Compound, Space group, System, Functional, Remark, Result, experiment
Hf2NbSnS8, P2/m, -, r2SCAN, -, electronic density of states near the Fermi level (within about 0.4 eV) 0.264 states/eV per atom, -
Zr4Ta2SiC4, C2/m, -, PBEsol, -, electronic density of states near the Fermi level (within about 0.4 eV) 0.332 states/eV per atom, -
hexagonal Co6NbSi4, "P-6m2, No. 187", -, BEEF-vdW, -, electronic density of states near the Fermi level (within about 0.4 eV) 0.809 states/eV per atom, -
Nb3GeO6, P6322, +0.8% biaxial strain in the (0001) plane, r2SCAN, -, electronic density of states near the Fermi level (within about 0.4 eV) 0.446 states/eV per atom; strain energy E_s 2.161 meV per atom; average in-plane stress (tensile positive) 3.541 GPa, -
rhombohedral Sr3CoZnO6, "R-3c, No. 167", (0001)-layered antiferromagnetic order, EV93, -, electronic density of states near the Fermi level (within about 0.4 eV) 0.353 states/eV per atom; largest atomic spin magnetic moment 0.728 Bohr magnetons, -
ZrMoSi4C6, Pmm2, -, PBEsol, -, electronic density of states near the Fermi level (within about 0.4 eV) 0.189 states/eV per atom, -
monoclinic Mn2FePtNi8, "Cm, No. 8", "(100) in-plane biaxial strain of +1.6%, no out-of-plane cell relaxation", r2SCAN, -, electronic density of states near the Fermi level (within about 0.4 eV) 0.529 states/eV per atom; electron spin polarization in an energy window around E_F -38.23 %; largest atomic spin magnetic moment 3.754 Bohr magnetons; strain energy E_s 8.262 meV per atom; average in-plane stress (tensile positive) 6.927 GPa, -
monoclinic Sc4ZrS, "C2/c, No. 15", -, PBEsol, -, electronic density of states near the Fermi level (within about 0.4 eV) 1.035 states/eV per atom, -
monoclinic ordered NbMo0.5W0.5Se4, "Pm, No. 6", -2% (001) biaxial strain, rSCAN, "doubtful: the cells may differ in a second way, such as a distortion that only some of them made, so their differences needn't come from the stated change", electronic density of states near the Fermi level (within about 0.4 eV) 0.401 states/eV per atom, -
orthorhombic Sn2Si4C3Ge3, "Pmm2, No. 25", "(010) in-plane biaxial strain of +2%, no out-of-plane cell relaxation", BEEF-vdW, -, electronic density of states near the Fermi level (within about 0.4 eV) 0.032 states/eV per atom, -
L10 NiFe, -, -, GAM, not the ground state, electronic density of states near the Fermi level (within about 0.4 eV) 1.268 states/eV per atom; largest atomic spin magnetic moment 3.074 Bohr magnetons; magneto-crystalline anisotropy energy per atom (positive values indicate an easy axis) 0.065 meV per atom; magnetocrystalline anisotropy constant K (K > 0 for an easy axis) 0.893 MJ/m³; orbital moment m_orb of the most strongly magnetic element 0.104 Bohr magnetons, "NiFe (L1_0, P4/mmm): magnetic anisotropy constant 1.3 MJ/m³ (298 K); NiFe (alloy, Fm-3m): ordered moment 2.6 μB (for Fe, neutron diffuse scattering)"
rhombohedral Cr3MnSe8, "R-3m, No. 166", -, LDA, -, electronic density of states near the Fermi level (within about 0.4 eV) 0.622 states/eV per atom; electron spin polarization in an energy window around E_F 59.20 %; largest atomic spin magnetic moment 2.828 Bohr magnetons, -
orthorhombic AgCu2GaTe4, "Fmm2, No. 42", -, PBEsol, -, electronic density of states near the Fermi level (within about 0.4 eV) 0.545 states/eV per atom, -
monoclinic Li2GaMnSe4, "P2/m, No. 10", (100)-layered antiferromagnetic order, LDA, -, electronic density of states near the Fermi level (within about 0.4 eV) 0.413 states/eV per atom; largest atomic spin magnetic moment 3.545 Bohr magnetons, -
L12 CrPd3, Pm-3m, "+1.6% biaxial strain in the (001) plane, other dimensions held", PBEsol, -, electronic density of states near the Fermi level (within about 0.4 eV) 1.190 states/eV per atom; largest atomic spin magnetic moment 3.113 Bohr magnetons; strain energy E_s 8.725 meV per atom; average in-plane stress (tensile positive) 5.845 GPa, -
NbV7B8, C2, "+3% biaxial strain in the (001) plane, other dimensions held", PBEsol, -, electronic density of states near the Fermi level (within about 0.4 eV) 0.391 states/eV per atom; strain energy E_s 35.89 meV per atom; average in-plane stress (tensile positive) 19.31 GPa, -